Formula & Method & Cell volume per atom [Å3/atom] & experimental value \\
\hline
L21 GaCo2Nb & SCAN & 13 & volume 13.17 Å³/atom (diffraction) \\